PET-MAD-S 1.6 (machine-learned potential) predicts that MoVC2 (Pmma) (remark: without LO-TO splitting) has a top optical phonon of 657 cm⁻¹. rVV10 predicts that TiSnS3Se (P3m1) (remark: without LO-TO splitting) has a top optical phonon of 343 cm⁻¹. PBEsol predicts that SrCaTi2O6 (I-42m) (remark: without LO-TO splitting) has a top optical phonon of 815 cm⁻¹. PET-OMat-S (machine-learned potential) predicts that Li2SrGa2 (I4/mmm) (+3% (001) biaxial strain, out-of-plane dimension fixed) (remark: without LO-TO splitting) has a top optical phonon of 299 cm⁻¹. LDA gives CsLaTe2 (R-3m) (remark: without LO-TO splitting) a top optical phonon of 146 cm⁻¹. optB88-vdW predicts that ScInN2 (R-3m) (-1.5% [0001] uniaxial strain) (remark: without LO-TO splitting) has a top optical phonon of 569 cm⁻¹. PBEsol predicts that Si3GeO8 (C2) (remark: without LO-TO splitting) has a top optical phonon of 1163 cm⁻¹. PBE predicts that In2GeSiO7 (Cm) (+1.5% biaxial strain in the (100) plane, other dimensions held) (remark: without LO-TO splitting) has a top optical phonon of 1020 cm⁻¹. rigid-ion Morse (force field) predicts that alpha-Li2O (remark: without LO-TO splitting) has a top optical phonon of 561 cm⁻¹. In experiments on it, the highest zone-centre phonon is 520 cm⁻¹ (antifluorite, powder, Raman spectroscopy). PBE predicts that BaMgSe2 (R-3m) (pressurized to 6 GPa) (remark: without LO-TO splitting) has a top optical phonon of 255 cm⁻¹. SevenNet-0 (machine-learned potential) predicts that ScGaMgO4 (R3m) (remark: without LO-TO splitting) has a top optical phonon of 642 cm⁻¹. MACE-MPA-0 (machine-learned potential) gives TlNbS3 (Pnma) (remark: doubtful: it relaxed to a cell whose proportions differ from the given one's by over 8%; without LO-TO splitting) a top optical phonon of 420 cm⁻¹. PBEsol predicts that ScGaN2 (R-3m) (remark: without LO-TO splitting) has a top optical phonon of 638 cm⁻¹. PBE gives Mg2ZrTiS6 (R3) (remark: without LO-TO splitting) a top optical phonon of 346 cm⁻¹. PET-MAD-S 1.6 (machine-learned potential) gives InBNSb (Pmm2) (remark: without LO-TO splitting) a top optical phonon of 1021 cm⁻¹. MACE-MPA-0 (machine-learned potential) predicts that NiSi (Pmmn) (-2.4% [010] uniaxial strain) (remark: doubtful: it relaxed to a cell whose proportions differ from the given one's by over 8%; without LO-TO splitting) has a top optical phonon of 344 cm⁻¹. When NiSi (Pnma) is measured, the highest zone-centre phonon is 398 cm⁻¹ (film, Raman scattering at room temperature). PBEsol predicts that TaNbSb2 (Imm2) (remark: without LO-TO splitting) has a top optical phonon of 238 cm⁻¹. LDA gives BaSrHfTiO6 (Pmm2) (remark: without LO-TO splitting) a top optical phonon of 817 cm⁻¹. AM05 gives CuO (P42/mmc) (+2% uniaxial strain along [110], other dimensions held) (remark: without LO-TO splitting) a top optical phonon of 539 cm⁻¹. When unstrained CuO (monoclinic tenorite, C2/c) is measured, the highest zone-centre phonon is 633.5 cm⁻¹ (powder, in situ Raman). revPBE+D3(BJ) predicts that In2TeSe (R3m) (remark: without LO-TO splitting) has a top optical phonon of 211 cm⁻¹. r2SCAN gives HfN (P63/mmc) (-0.8% [0001] uniaxial strain) (remark: without LO-TO splitting) a top optical phonon of 674 cm⁻¹. PET-OMAD-S+D3(BJ) (machine-learned potential) gives Ge3Sn3N8 (P-6) (remark: without LO-TO splitting) a top optical phonon of 838 cm⁻¹. PBE predicts that NaI (Fm-3m) (remark: without LO-TO splitting) has a top optical phonon of 102 cm⁻¹. As measured, NaI (Fm-3m) has a highest zone-centre phonon of 115 cm⁻¹ (film, far-infrared transmission). PBEsol gives Al3As2Sb (I-4m2) (remark: without LO-TO splitting) a top optical phonon of 365 cm⁻¹.